1. AgSb3 (#166): r2SCAN+rVV10 volume 25.9 Å³ per atom
2. CrRuP (Pnma): DFT (r2SCAN) largest atomic moment 3.01 μB, magnetisation 0.00 T, lead of parallel spins over the best other order -265 meV per magnetic atom
3. FeGe2 (I4/mcm), (110) surface: DFT (r2SCAN) surface energy 1.11 J/m²
4. Ba5Mg4Zn4 (#87): phonons alone in r2SCAN, at 300 K mean free path of electrons at 300 K in r2SCAN, with any correction for spin-orbit coupling 2.1 nm, phonon-limited resistivity at 300 K in r2SCAN, with any correction for spin-orbit coupling 154.95 μΩ cm
5. Ca2ZnO3 (#164): DFT (r2SCAN) volume 12.2 Å³ per atom
6. TbCu3S3 (#148): DFT (r2SCAN) (remark: without LO-TO splitting) highest zone-center phonon 332 cm⁻¹
7. ordered Ba0.5Sr0.5NiO3 (#187): Meep, on r2SCAN with the gap of HSE06 contrast of the mask's dense lines 99.2 %, mask's difference in best focus between two pitches 6.4 nm
8. Li7W5O16 (#1): r2SCAN+U lowest optical vibration 65 cm⁻¹
9. RbSr(CO3)F (#187): hybrid DFT (HSE06) theoretical least direct gap 6.00 eV
10. KSi3As3 (#55): a fit to the RPA's screening (on r2SCAN's bands) inverse range of the screening 1.15 Å⁻¹
11. Zr5Pb3 (P63/mcm): the Boltzmann equation for a metal (r2SCAN, scaled by Ziman's formula, with PBEsol's spin-orbit correction) phonon-limited resistivity at 77 K by Ziman's formula in r2SCAN, with any correction for spin-orbit coupling 15.91 μΩ cm
12. Ag2CdSiO4 (#82): HSE06 with independent particles electronic permittivity by independent particles on HSE06's bands 3.79, absorption coefficient at 248 nm on HSE06's bands 17.10 per μm
13. CuPt-ordered Ga0.5Al0.5As: Boltzmann equation in r2SCAN share of the lattice thermal conductivity that is tunnelling between modes at 300 K by the Boltzmann equation in r2SCAN 0.15 %, ratio of the best direction's lattice thermal conductivity to the worst's at 300 K by the Boltzmann equation in r2SCAN 1.18, lattice thermal conductivity in its worst direction at 300 K by the Boltzmann equation in r2SCAN 39.22 W/(m K), mean width of the phonons, as a share of their frequency, in r2SCAN at 300 K 0.3 %, mean lattice thermal conductivity at 300 K by the Boltzmann equation in r2SCAN 43.91 W/(m K); vs expt.: Ga0.5Al0.5As (alloy, F-43m): thermal conductivity = 11 W/(m K) (alloy)
14. Fe(SeO3)F (P21/c): r2SCAN+U volume 12.9 Å³ per atom; vs expt.: volume = 12.81 Å³/atom (293 K, diffraction)
15. V6O13 (#12): DFT (r2SCAN) width of the hyperbolic range of photon energy 0.37 eV, chroma C* 9, lightness L* 48, redness a* 8, yellowness b* -6, least plasma energy over polarisations 0.27 eV
16. AgBiOTe (#129): r2SCAN+rVV10 formation energy -0.66 eV per atom
17. Mg3Nb2O8 (#64): PBE0 volume 12.0 Å³ per atom
18. ErAgTe2 (#156): r2SCAN+rVV10 (remark: 4f levels left out) theoretical band gap 1.32 eV
19. ordered Sr0.25Ca0.75O (#221): r2SCAN0 theoretical least direct gap 6.11 eV, density 3.88 g/cm³, energy above competing phases 45 meV/atom
20. Sc3Sb2As (#71): DFT (r2SCAN) theoretical band gap 0.00 eV
21. Ti2GaC MAX phase (P63/mmc): DFT (r2SCAN) density 5.41 g/cm³, energy above competing phases -18 meV/atom, cohesive energy 5.80 eV/atom, states at Fermi level 0.31 per eV per atom
22. TiAl3C3 (#194), wavelength: 633, thickness: 10: DFT (r2SCAN) redness a* 4, yellowness b* 4, chroma C* 6, share of sunlight that a flat surface absorbs 63 %, transmittance of daylight through a film 10 nm thick 57 %, width of the hyperbolic range of photon energy 0.90 eV
23. chalcopyrite CuAlTe2: Meep, on r2SCAN+rVV10 with the gap of HSE06 wire-grid extinction ratio at 365 nm 20.9 dB, wire-grid transmittance at 365 nm 69 %
24. 1T-LiTiSe2 (P-3m1): G0W0 from r2SCAN narrowing of the bands at the Fermi level by G0W0 from r2SCAN 10 %, occupied bandwidth by G0W0 from r2SCAN 6.60 eV, quasiparticle weight Z at the Fermi level by G0W0 from r2SCAN 0.524